{"compound": "CuIr2", "space_group": "I4/mmm, No. 139", "method": "PET-OMAD-S (machine-learned potential)", "K_0 [GPa]": 244}
{"compound": "FeSi-type AlPd", "system": "under +2.25% shear between [110] and [001]", "method": "MACE-MPA-0 (machine-learned potential)", "remark": "without LO-TO splitting", "ω_max(Γ) [cm^-1]": 302}
{"compound": "C2CsO2", "space_group": "C2/m, No. 12", "method": "HISS+SOC", "calculated VBM–CBM gap [eV]": 4.7}
{"compound": "rutile TiO2", "space_group": "P42/mnm", "system": "+5.4% shear strain between [110] and [001]", "method": "LC-ωPBE", "calculated VBM–CBM gap [eV]": 8.7, "observed": "unstrained TiO2 (rutile, P42/mnm): band gap 3.02 eV"}
{"compound": "potassium metagallate", "space_group": "P63/mmc, No. 194", "method": "r²SCAN+D3(BJ)-ATM", "m_e* [mₑ]": 0.35}
{"compound": "cesium silver bismuth chloride double perovskite", "space_group": "Fm-3m, No. 225", "system": "-2.4% (001) biaxial strain", "method": "DFT-LDA", "energy relative to the unstrained structure [meV/atom]": 9.914, "mean in-plane stress σ_∥ (positive = tensile) [GPa]": -2.169}
{"compound": "LiO8", "space_group": "Cm", "system": "+1.5% shear strain between [010] and [100]", "method": "AM05", "density of states N(E) averaged over approximately E_F ± 0.2 eV [states/eV per atom]": 0.291}
{"compound": "NbVAu2", "space_group": "P4/mmm", "system": "-0.75% biaxial strain in the (110) plane", "method": "DFT (PBEsol)", "volume [Å³ per atom]": 16}
{"compound": "CuMg2Sc2", "space_group": "I4/mmm, No. 139", "system": "-1.5% uniaxial deformation along [100]", "method": "DFT (PBEsol)", "volume [Å³ per atom]": 20}
{"compound": "AlCo3GaSr", "space_group": "P63/mmc, No. 194", "method": "PBEsol+SOC", "net magnetization [μ_B/atom]": 0.4}
{"compound": "Ba2O6RuSc", "space_group": "Fm-3m, No. 225", "method": "r2SCAN meta-GGA", "remark": "not the ground state", "highest spin moment of any atom [Bohr magnetons]": 1.742, "observed": "ordered moment 2.04 μB (for Ru, 3 K, neutron powder diffraction)"}
{"compound": "B6HfTa2", "space_group": "P6/mmm, No. 191", "method": "SevenNet-0 (machine-learned potential)", "G_VRH [GPa]": 92.31, "Young's modulus E in the Hill approximation [GPa]": 251.6, "elastic tensor component C11 [GPa]": 471.5, "elastic tensor component C12 [GPa]": 268.3, "elastic tensor component C13 [GPa]": 218.7, "elastic tensor component C33 [GPa]": 411.4}